compound & symmetry & case & functional & remark & result & measured \\
\hline
NbReS$_4$ & - & freestanding sheet, isotropic in-plane strain of +2.4% & CHGNet 0.3.0+D3(BJ) (machine-learned potential) & - & ΔE vs. the undeformed cell 10.22 meV atom⁻¹; mean in-plane 2D stress (positive = tensile) 2.155 N/m & - \\
trigonal CrTiMoN$_3$ & #156 & - & PBE & doubtful & density 7.052 g cm⁻³; average nearest-neighbor distance 2.077 Å; unit cell dimension a 2.942 Å; unit-cell edge length c 14.95 Å; mean distance between the molybdenum site and the 6 closest atoms 2.176 Å & - \\
trigonal MoVS$_3$Te & #156 & (0001) biaxial strain, ε$_∥$ = +2.4%, ε$_⊥$ = 0 & PBE+D3(BJ) & - & magnetic moment per atom 0.11 μB per atom & - \\
D03 Fe$_3$Ga & - & 5 GPa & r2SCAN & - & magnetic moment per atom 1.79 μB per atom & - \\
monoclinic GeC & #8 & - & PBE & - & V/N 14.5 Å³/atom & - \\
hexagonal Hf$_7$ZrN$_8$ & #187 & - & MACE-MPA-0 (machine-learned potential) & - & V/N 11.7 Å³/atom & - \\
Ba2TiSnO6 & P4/mmm & +1.5% biaxial strain in the (001) plane & PBEsol & doubtful & hole effective mass (harmonic mean over directions) 1.092 m0 & - \\
rhombohedral Sb$_2$Se$_2$Te & #160 & biaxially strained by +2% in the (0001) plane & PET-MAD-S 1.6+D3(BJ) (machine-learned potential) & - & V/N 29.4 Å³/atom & unstrained Sb2Se2Te (R3m): volume = 28.79 Å³/atom (diffraction) \\
orthorhombic GaAl$_3$Sb$_4$ & #25 & - & r2SCAN & - & D(E) averaged from about 0.2 eV below to about 0.2 eV above E$_F$ 0.560 states/eV per atom & - \\
W2SeTe3 & P3m1 & - & PBE & doubtful: it includes the strain energy of another functional's geometry & ΔH$_f$ -0.17 eV atom⁻¹ & - \\
orthorhombic W$_3$GeSi$_5$ & #42 & biaxially strained by +3% in the (001) plane & r2SCAN+D3(BJ)-ATM & doubtful: the average over energy may be far from the value at the Fermi level itself, and can even change the other way & D(E) averaged from about 0.2 eV below to about 0.2 eV above E$_F$ 0.080 states/eV per atom & - \\
AuCuSn2 & P-3m1 & -3.6% uniaxial strain along [0001] & RPBE & - & D(E) averaged from about 0.2 eV below to about 0.2 eV above E$_F$ 0.310 states/eV per atom; mean Fermi velocity ⟨v$_F$⟩ 11.61 10⁵ m/s & - \\
tetragonal Fe$_2$Sb & #129 & keeping the Fe$_2$As lattice & PBE & - & D(E) averaged from about 0.2 eV below to about 0.2 eV above E$_F$ 0.901 states/eV per atom; spin polarization near E$_F$ -25.76 %; highest spin magnetic moment among all atomic sites 1.676 Bohr magnetons & - \\
tetragonal MgZnO$_2$ & #122 & biaxially strained by -0.5% in the (100) plane & PBEsol & - & unit-cell edge length c 9.146 Å; density 4.272 g cm⁻³; average nearest-neighbor distance 1.970 Å; minimum first-shell distance around Zn 1.979 Å; distance from Zn to its farthest first-shell neighbor 1.980 Å; out-of-plane strain normal to (100) 0.767 % & - \\
orthorhombic WMo & #74 & initial structure: C2/m & EAM (force field) & - & V/N 15.9 Å³/atom & - \\
rock-salt VN & Fm-3m & - & CHGNet 0.3.0 (machine-learned potential) & - & energy relative to the WC-type phase 43.62 meV atom⁻¹ & - \\
orthorhombic Ni$_3$Cu$_3$Sn$_2$ & #38 & - & PBE & - & distance from Ni to its farthest first-shell neighbor 2.841 Å & - \\
monoclinic RuNiSi$_2$ & #4 & biaxially strained by -1.2% in the (001) plane & PBEsol & - & unit cell dimension a 4.505 Å; cell parameter along the b axis 4.547 Å; unit-cell edge length c 4.613 Å; density 7.589 g cm⁻³; average nearest-neighbor distance 2.362 Å; minimum first-shell distance around Ni 2.367 Å & - \\
tetragonal CdSnO$_2$ & #99 & 1 GPa & PBE+D3(BJ) & - & unit cell dimension a 3.917 Å; unit-cell edge length c 4.255 Å; density 6.693 g cm⁻³; average nearest-neighbor distance 2.200 Å; minimum first-shell distance around O 2.190 Å; distance from O to its farthest first-shell neighbor 2.231 Å & - \\
orthorhombic IrMoO$_5$ & #38 & - & PBE+U & - & D(E) averaged from about 0.2 eV below to about 0.2 eV above E$_F$ 0.254 states/eV per atom & - \\
orthorhombic GeSi$_2$O$_6$ & #21 & biaxially strained by +3.6% in the (100) plane & PBE0@PBE & - & computed band gap E$_g$ 6.84 eV & - \\
cubic perovskite RbCdCl$_3$ & - & - & r2SCAN0 & - & computed band gap E$_g$ 4.35 eV & - \\
monoclinic BPO$_4$ & #5 & - & revPBE+D3(BJ) & doubtful: it includes the strain energy of another functional's geometry & energy relative to the ordered P3121 structure 206.5 meV atom⁻¹ & - \\
trigonal Ge$_2$Y$_2$Te$_5$ & #164 & keeping the Ge$_2$Sb$_2$Te$_5$ lattice & rev-vdW-DF2 & - & average nearest-neighbor distance 2.975 Å; mean distance between the yttrium site and the 6 closest atoms 3.072 Å & - \\
tetragonal Li$_2$NbSe$_2$ & #115 & biaxially strained by +0.8% in the (001) plane & rSCAN & - & V/N 20.6 Å³/atom & - \\
monoclinic WMn$_3$Co$_4$P$_4$ & #6 & (100) biaxial strain, ε$_∥$ = +2.25%, ε$_⊥$ = 0 & PBE & - & magnetic moment per atom 0.87 μB per atom & - \\
tetragonal LaLuAl$_2$O$_6$ & #121 & - & r2SCAN & doubtful: it includes the strain energy of another functional's geometry & ΔH$_f$ -3.65 eV atom⁻¹ & - \\
TiSnF8 & - & sheet & optB86b-vdW & - & conduction band minimum below the vacuum level 6.92 eV & - \\
rhombohedral RuNiAg$_2$ & #160 & - & MACE-MPA-0 (machine-learned potential) & without LO-TO splitting & maximum zone-center phonon frequency (no LO-TO splitting) 213 cm^-1 & - \\
In2Ga3As5 & C2 & -1.2% uniaxial strain along [100] & PBEsol & - & unit cell dimension a 12.84 Å; cell parameter along the b axis 5.864 Å; unit-cell edge length c 9.127 Å; density 5.484 g cm⁻³; average nearest-neighbor distance 2.485 Å; minimum first-shell distance around Ga 2.450 Å & - \\
orthorhombic Pb$_3$TiZr$_2$O$_9$ & #65 & 6 GPa & PBEsol & - & computed minimum vertical band gap 2.494 eV & - \\
RuCoNiAl6 & P3m1 & on the lattice of RuCoNiSi6 & PBE & - & D(E) averaged from about 0.2 eV below to about 0.2 eV above E$_F$ 0.457 states/eV per atom & - \\